DFT results

At the PET-OMat-S (machine-learned potential) level, Cu2AgNi [I-4m2, #119] shows a bulk modulus of 142 GPa. According to MEAM (force field), the (110) face of Ni3Fe2Mn [Pmmm, #47] (film thickness 4.0 Å) has a surface energy of 1.8 J/m². At the GGA-PBEsol level, the (010) surface of Ni2GeSi [Pmc21] (5.6 Å film) shows a density of states at the Fermi level of 0.644 states/eV per atom. At the GGA-PBEsol level, the point defect v_Pd^{0} in Ga5Pd [I4/mcm, #140] (24-atom supercell) shows a mean outward shift of the defect site's first shell of neighbours of -0.105 Å and a largest shift of a host atom of 0.146 Å. At the PET-OMAD-S (machine-learned potential) level, the point defect I_Te (site 3 of 3) in tsumoite (bismuth monotelluride) (1 of 18 replaced) (remark: doubtful: it includes the strain energy of another functional's geometry) shows a substitution energy of 0.0 eV. According to HSE03, PbSrPI [R3m, #160] has a computed smallest direct gap of 1.946 eV. According to r2SCAN meta-GGA, BiNiP [Pca2_1, #29] has a density of states within about 0.4 eV of the Fermi level of 0.414 states/eV per atom. According to revPBE+D3(BJ), Sb8SeSTe10 [P-1, #2] has an energy of mixing from Sb4SeTe5 and Sb4STe5 in the C2/m structure of 0.652 meV/atom. At the GGA-PBEsol level, AlB3N4 [P-43m, #215] shows an energy of formation of -1.1 eV per atom. According to PBE0, ordered Mg2Si0.75Ge0.25 [Pm-3m, #221] has a computed band gap of 1.1 eV. According to r2SCAN meta-GGA, a sheet of Sb2Te3 has an ionization potential of 5.1 eV. At the SevenNet-l3i5+D3(BJ) (machine-learned potential) level, the (110) face of AlN (aluminum nitride) [F-43m, #216] (film thickness 15.6 Å) shows a surface energy of 2.7 J/m². According to GGA-PBE, the (010) face of LiC [Immm, #71] (film thickness 7.2 Å) (remark: doubtful: it includes the strain energy of another functional's geometry) has a surface energy of 1.0 J/m². According to MACE-MPA-0 (machine-learned potential), GeO2 (germania) [P6_422, #181] has an energy of formation of -1.7 eV per atom. As measured, GeO2 (phase not stated) has a formation enthalpy of -558 kJ/mol (298 K). At the GLLB-SC level, the (10-10) face of wurtzite zinc sulphide (film thickness 13.1 Å) shows a computed band gap of 4.0 eV. In the lab, bulk ZnS (P63mc) shows a band gap of 3.87 eV. At the r2SCAN meta-GGA level, the point defect v_C^{0} (site 4 of 5) in MoSi4C5 [P3m1, #156] (40-atom supercell) shows a mean outward shift of the defect site's first shell of neighbours of 0.204 Å and a largest shift of a host atom of 0.653 Å. At the GGA-PBE level, the (11-20) face of MoHfN2 [P-6m2, #187] (film thickness 5.9 Å) (remark: doubtful: it includes the strain energy of another functional's geometry) shows a surface energy of 2.3 J/m². According to r2SCAN meta-GGA, the (100) surface of Cu2GeTe3 [Imm2] (6.4 Å film) has a density of states within about 0.2 eV of the Fermi level of 0.740 states/eV per atom. At the r2SCAN meta-GGA level, a freestanding sheet of VZrSe2Te2 [Pm, #6] (1L nanosheet) shows a density of states within about 0.2 eV of the Fermi level of 0.353 states/eV per atom, a spin polarisation near the Fermi level of 51.48 % and a largest spin moment on one atom of 1.674 μB. At the GGA-PBE level, the point defect Si_V^{0} in A15 trivanadium silicide (32-atom supercell) shows a mean outward shift of the defect site's first shell of neighbours of 0.024 Å and a largest shift of a host atom of 0.089 Å. According to GGA-PBE, the point defect Ge_Ni in LiNiO2 (lithium nickel oxide) [I4_1/amd, #141] (12.5% Ge substitution) has a density of states within about 0.4 eV of the Fermi level of 0.330 states/eV per atom, a spin polarisation near the Fermi level of 2.65 %, a net spin moment of the cell of 2.046 μB and a largest spin moment on one atom of 1.398 μB. According to SevenNet-l3i5+D3(BJ) (machine-learned potential), the (100) face of TiHfMgO5 [C2/m, #12] (film thickness 10.0 Å) has a surface energy of 1.6 J/m². According to PBE+D3(BJ), the (010) face of ordered Ge0.5Si0.5O2 [Cmmm, #65] (film thickness 6.1 Å) has a computed band gap of 2.6 eV. According to GGA-PBE, the point defect v_C^{0} (next to 6 Ta) in NbTa2C3 [P-3m1, #164] (24-atom supercell) has a density of states within about 0.4 eV of the Fermi level of 0.356 states/eV per atom. According to HSE06 hybrid DFT, the (001) face of FeSi-type ruthenium monosilicide [P2_13, #198] (film thickness 21.3 Å) has a computed band gap of 0.0 eV. When bulk RuSi (P213) is measured, the band gap is 0.26 eV (electrical transport). According to PBE+D3(BJ), the (001) face of ordered Sn0.5Ge0.5O2 [P2_1/c, #14] (film thickness 4.9 Å) has an electron affinity of 6.3 eV. According to GGA-PBE, the point defect v_In^{0} in ordered In0.5Ga1.5O3 [R3, #146] (relative to the pure elements, supercell of 40 atoms) has a defect formation energy of 7.7 eV. At the GGA-PBE level, the (110) face of cubic rubidium selenide (film thickness 5.7 Å) shows an electron affinity of 1.6 eV. According to GGA-PBE, a freestanding sheet of MoW2S3Se3 (remark: doubtful) has an electron affinity of 3.7 eV. At the GGA-PBEsol level, AuAgMg2 [Fm-3m, #225] shows a bulk modulus of 84 GPa. At the PBE+D3(BJ) level, N substituting for O in alpha-SnO [P4/nmm] (1 in 16) shows a lattice constant a of 3.826 Å, a lattice constant c of 4.734 Å, a mean distance from the doped site to its 4 nearest neighbours of 2.180 Å and a change in volume per atom of -1.055 %. At the GGA-PBE level, a freestanding sheet of Zr2Hf2TeSe3S4 shows an energy of mixing from Hf2Zr2Se3S5 and Hf2Zr2Te5Se3 as such sheets of -0.403 meV/atom.